Computed values

crystal & symmetry & case & lab value & theory & remark & result \\
\hline
cubic Cu$_{2}$O & Pn$\bar{3}$m, No. 224 & under uniaxial strain of -3% in the [111] direction & unstrained Cu2O (cuprite, Pn-3m): highest zone-centre phonon 605 cm⁻¹ (single crystal, infrared reflectance with Kramers-Kronig transformation) & rigid-ion Morse (force field) & without LO-TO splitting & top optical phonon 718 cm⁻¹ \\
InN & - & - & InN (F-43m): highest zone-centre phonon 457 cm⁻¹ (film, Raman scattering) & r2SCAN meta-GGA & without LO-TO splitting & top optical phonon 572 cm⁻¹ \\
La2ScGaO6 & P-6m2 & - & - & DFT (PBE) & - & hole mass (harmonic mean over directions) 2.522 m_e \\
rhombohedral VCr$_{3}$Si$_{4}$ & R3, No. 146 & (0001) in-plane biaxial strain of +2.4%, no out-of-plane cell relaxation & - & r2SCAN meta-GGA & - & theoretical band gap 0.0 eV \\
trigonal VW$_{2}$NbS$_{8}$ & P3m1, No. 156 & (0001) plane strained biaxially by +2.25% & - & PBE+D3(BJ) & doubtful: the average over energy may be far from the value at the Fermi level itself, and can even change the other way & density of states within about 0.4 eV of the Fermi level 0.310 states/eV per atom; spin polarisation near the Fermi level -16.49 % \\
Cs2V2Bi2O7 & Imm2 & - & - & PBE+U & - & volume 24 Å³ per atom \\
monoclinic GaAl$_{2}$BN$_{4}$ & Pm, No. 6 & - & - & rSCAN & doubtful: it includes the strain energy of another functional's geometry & energy of formation -1.1 eV per atom \\
tetragonal ordered Sn$_{0.5}$Ge$_{0.5}$O$_{2}$ & I4$_{1}$md, No. 109 & (001) plane strained biaxially by +3% & - & DFT (PBEsol) & - & mean electron mass 0.19 electron masses \\
trigonal ordered Na$_{0.75}$Li$_{0.25}$S & P$\bar{3}$m1, No. 164 & (0001) plane strained biaxially by +2.4% & - & DFT-LDA & - & lattice constant a 4.397 Å; lattice constant c 9.527 Å; density 2.126 g/cm³; mean distance to the nearest neighbour 2.486 Å; shortest distance from Na to its first shell of neighbours 2.760 Å; longest distance from Na to its first shell of neighbours 2.890 Å \\
AgAl & R-3m & on the lattice of InAl & - & DFT (PBE) & - & density of states within about 0.2 eV of the Fermi level 0.424 states/eV per atom; mean Fermi velocity 10.13 10⁵ m/s \\
tetragonal PbTi$_{2}$SnO$_{6}$ & P4/mmm, No. 123 & - & - & DFT (PBE) & - & lowest optical phonon at the zone centre (negative if imaginary) -190.0 cm⁻¹ \\
orthorhombic Co$_{3}$Cu$_{3}$Sn$_{2}$ & Amm2, No. 38 & (001) plane strained biaxially by -1.5% & - & DFT (PBEsol) & - & lattice constant a 4.162 Å; lattice constant b 5.259 Å; lattice constant c 9.304 Å; density 9.864 g/cm³; mean distance to the nearest neighbour 2.521 Å; shortest distance from Sn to its first shell of neighbours 2.606 Å \\
trigonal InGa$_{2}$Sb$_{3}$ & P3m1, No. 156 & at 1.5 GPa & - & r2SCAN meta-GGA & - & lattice constant a 4.392 Å; lattice constant c 10.80 Å; density 5.701 g/cm³; mean distance to the nearest neighbour 2.658 Å \\
orthorhombic PtNiSi$_{2}$ & Pmc2$_{1}$, No. 26 & (010) plane strained biaxially by +2% & - & DFT (PBEsol) & - & density of states within about 0.2 eV of the Fermi level 0.227 states/eV per atom \\
trigonal ordered In$_{0.5}$Ga$_{0.5}$N & P3m1, No. 156 & - & In0.5Ga0.5N (alloy, wurtzite, P63mc): band gap 1.75 eV (film, 295 K, optical absorption) & DFT-LDA & - & theoretical smallest direct gap 0.447 eV \\
monoclinic LuFe$_{2}$O$_{4}$ & C2/m, No. 12 & - & LuFe2O4 (R-3m): net moment 0.414 μB/atom (a saturated moment, from the magnetisation) & r2SCAN meta-GGA & - & net moment 0.0 μB per atom \\
wurtzite AlSb & - & - & - & PET-OMAD-S (machine-learned potential) & - & elastic constant C44 23.04 GPa \\
rhombohedral PbBi$_{2}$HfO$_{6}$ & R3, No. 146 & - & - & PW91 & - & hole mass (harmonic mean over directions) 0.872 m_e \\
trigonal Hf$_{2}$ZrS$_{5}$Se & P3m1, No. 156 & (0001) in-plane biaxial strain of +1.5%, no out-of-plane cell relaxation & - & r2SCAN+D3(BJ) & - & mean electron mass 0.80 electron masses \\
NaLi6BiO6 & R-3m & - & - & MACE-MPA-0 (machine-learned potential) & - & lowest optical phonon at the zone centre (negative if imaginary) -102.1 cm⁻¹ \\
tetragonal Au$_{2}$Sb & P4/nmm, No. 129 & lattice parameters set to Cu$_{2}$Sb values & - & DFT (PBEsol) & - & density of states within about 0.2 eV of the Fermi level 0.300 states/eV per atom \\
monoclinic CoNiO$_{2}$ & P2/m, No. 10 & - & - & DFT (PBE) & doubtful & energy of formation -0.6 eV per atom \\
monoclinic PtSn$_{3}$S$_{5}$Se$_{3}$ & Pm, No. 6 & - & - & optB88-vdW & - & energy of formation -0.4 eV per atom \\
tetragonal PbSn$_{4}$Te$_{5}$ & I4/mmm, No. 139 & +3% [100] uniaxial strain, lateral dimensions fixed & - & DFT (PBE) & - & energy relative to the unstrained cell 6.639 meV/atom; uniaxial stress, positive in tension 2.025 GPa \\